DFT results

When alpha-AgGaO2 (-1% uniaxial strain along [0001]) is calculated with r²SCAN, the theoretical band gap is 1.13 eV. Experiment gives unstrained AgGaO2 (α, delafossite, R-3m) a band gap of 2.38 eV. When SrAl2O4 (P21/m, monoclinic) is calculated with SevenNet-0 (machine-learned potential), the volume is 11.4 Å³/atom. As measured, SrAl2O4 (P21) has a volume of 13.71 Å³/atom (diffraction). When Sc2PS (C2/m, monoclinic) is calculated with HSE, the density of states within about 0.4 eV of the Fermi level is 0.313 states/eV per atom. We ran PET-OMat-S (machine-learned potential) on NbRuNiAl (I-4m2, tetragonal) and found that its elastic constant C44 is 83.40 GPa, its Poisson's ratio (Hill average) is 0.363, its longitudinal speed of sound in a polycrystal is 5.810 km/s, its transverse speed of sound in a polycrystal is 2.692 km/s and its elastic Debye temperature is 372.0 K.